PBEsol run on NiFe in R-3m, (11-20) surface, 4.9 Å film finished: surface energy γ = 2.64 J m⁻²
PBE run on (100)-oriented cristobalite-type GeO2 surface in P41212, tetragonal, thickness t = 5.0 Å finished: conduction band minimum below the vacuum level = 4.77 eV
PBEsol run on rhombohedral LaGaO3 in R-3c finished: average volume per atom = 11.7 A^3/atom; vs measured: volume 11.91 Å³/atom (diffraction)
HSE06 run on Li3Cl2Br in P3m1, neutral Cl-on-Br antisite (site 1 of 2), 36-atom cell finished: calculated max. energy gap near E_F = 6.238 eV, calculated energy of the lowest unoccupied state relative to the highest occupied state = 6.238 eV
LDA run on ordered Hf0.5Zr0.5SSe in P-3m1, trigonal, bismuth-for-hafnium substitution (BiHf), 1 out of 4 finished: calculated energy of the lowest unoccupied state relative to the highest occupied state = 0.000 eV
HSE06@PBE run on In2GaP3 in I-4m2, (100) surface, 8.1 Å film finished: conduction band minimum below the vacuum level = 3.75 eV
PBEsol run on Li2AuP in P-3m1, trigonal, (0001) biaxial strain ε_∥ = +1.2%, ordered-cell indexing finished: near-Fermi-level density of states (DOS, window half-width ≈ 0.4 eV) = 0.083 states/eV per atom
PBE run on Pd2BiSb in P-6m2, (11-20) surface, 10.5 Å film finished: surface energy γ = 0.67 J m⁻²
LDA run on ordered Si0.75Ge0.25 in P-4m2, tetragonal finished: average volume per atom = 20.1 A^3/atom
PBEsol run on Sc3AlN4 in Cmmm, S substituting for N (next to 1 Al and 5 Sc), 1 in 16 finished: a = 6.253 Å, unit cell dimension b = 8.868 Å, c-axis length = 3.139 Å, mean dopant-site bond length (CN = 6) = 2.373 Å, ΔV_atom/V_atom = 3.275 %
PBE run on K2PdH4 in I4/mmm, tetragonal finished: orientationally averaged electronic relative permittivity ε_r,∞ = 2.885, directionally averaged long-wavelength refractive index = 1.698, n_e − n_o = -0.060
PBE run on TaNb5N6 in P-62m, hexagonal finished: lowest zone-center optical phonon frequency (negative if imaginary) = 182.3 cm-1